Calculated properties

Formula & Space group & Method & Remark & Result & experiment \\
\hline
monoclinic MnBi$_{2}$O$_{3}$F$_{3}$ & Cc, No. 9 & r2SCAN+rVV10 & - & density 8.05 g/cm³; energy above competing phases 41 meV/atom; cohesive energy 4.35 eV/atom & - \\
tetragonal VFeO$_{4}$ & I-4, No. 82 & r2SCAN+U & - & volume 21.8 Å³/atom & VFeO4 (Cmcm): volume 11.86 Å³/atom (diffraction) \\
Y2Mn7O10 & Pm & r2SCAN+U & the magnetic order is undecided & magnetic moment 0.26 μB/atom & - \\
orthorhombic Hf$_{2}$KSe$_{6}$ & Immm, No. 71 & DFT-r2SCAN & - & formation energy -1.30 eV/atom & - \\
hexagonal BiK$_{3}$ & P6$_{3}$/mmc, No. 194 & DFT-PBE & - & volume 46.7 Å³/atom & volume 45.17 Å³/atom (diffraction) \\
rhombohedral B$_{2}$O$_{3}$ & R-3c, No. 167 & r2SCAN+rVV10 & - & formation energy -2.53 eV/atom & B2O3 (phase not stated): formation enthalpy -1273.5 kJ/mol (298.15 K) \\
Ba2FeReO6 & P63mc & DFT-r2SCAN & - & energy above competing phases 27 meV/atom; states at Fermi level 0.28 per eV per atom & - \\
monoclinic RuScSr$_{2}$O$_{6}$ & C2/m, No. 12 & DFT-r2SCAN & - & density 5.47 g/cm³; energy above competing phases -70 meV/atom; cohesive energy 5.87 eV/atom & - \\
tetragonal PtIrYSi$_{2}$ & P4/nmm, No. 129 & DFT-PBE & - & volume 17.0 Å³/atom & - \\
LiMgFeV2O8 & Cm & r2SCAN+U & - & largest atomic moment 3.99 μB; magnetisation 0.00 T; lead of parallel spins over the best other order -3 meV per magnetic atom & - \\
VTcCl6 & P-31m & r2SCAN+U & - & density 2.75 g/cm³ & - \\
cubic UCrBa$_{2}$O$_{6}$ & Fm-3m, No. 225 & r2SCAN+U & - & volume 14.4 Å³/atom & - \\
MnGeN2 & Pna21 & DFT-r2SCAN & - & density 5.46 g/cm³; cohesive energy 4.57 eV/atom & density 5.388 g/cm³ (MgGeN2 type, orthorhombic, calculated from unit cell) \\
orthorhombic CrMnCoO$_{4}$ & Imma, No. 74 & r2SCAN+U & - & density 5.16 g/cm³; energy above competing phases 18 meV/atom & - \\
monoclinic RuAgF$_{7}$ & Cm, No. 8 & DFT-r2SCAN & - & magnetic moment 0.00 μB/atom & - \\
tetragonal Cu$_{3}$Sr$_{2}$O$_{4}$I$_{2}$ & I4/mmm, No. 139 & r2SCAN+rVV10 & - & volume 19.7 Å³/atom & - \\